Formula & Symmetry & Case & experiment & Theory & Atomic volume [Å3/atom] \\
\hline
MgIn & Pm-3m, No. 221 & - & MgIn (P4/mmm): volume 23.03 Å³/atom (diffraction) & AM05 & 23.2 \\
CdCl2 & Fm-3m & - & CdCl2 (R-3m): volume 24.94 Å³/atom (diffraction) & PET-MAD-S 1.6+D3(BJ) (machine-learned potential) & 22.7 \\
Ni3Ag3Al2 & Pmm2 & +2% biaxial strain in the (001) plane & - & EAM (force field) & 15.4 \\
NaCaAsO4 & Pnma & +1.5% biaxial strain in the (001) plane & unstrained NaCaAsO4 (Pnma): volume 14.32 Å³/atom (173 K, diffraction) & PET-OMat-S (machine-learned potential) & 15.2 \\
2H-WSe2 & - & (0001) biaxial strain, ε = -0.75% & unstrained WSe2 (P63/mmc): volume 20.15 Å³/atom (diffraction) & rev-vdW-DF2 & 20.7 \\
WVO4 & Cmmm, No. 65 & under 8 GPa & - & DFT-PBEsol & 10.0 \\
BaSr2Ge3O9 & P4/mmm, No. 123 & (110) biaxial strain, ε = +3% & - & rigid-ion Morse (force field) & 12.0 \\
B20 OsSi & - & - & volume 13.22 Å³/atom (diffraction) & DFT-r2SCAN & 13.5 \\
MgCuPCl & Pmm2 & - & - & DFT-PBEsol & 21.1 \\
Pt6SnGeSi & P-6, No. 174 & - & - & MACE-MPA-0 (machine-learned potential) & 16.2 \\
Sn3Se4Te2 & P-3m1, No. 164 & - & - & rev-vdW-DF2 & 27.9 \\
CdZnTe2 & P3m1, No. 156 & (0001) biaxial strain, ε = -3% & - & DFT (LDA) & 29.2 \\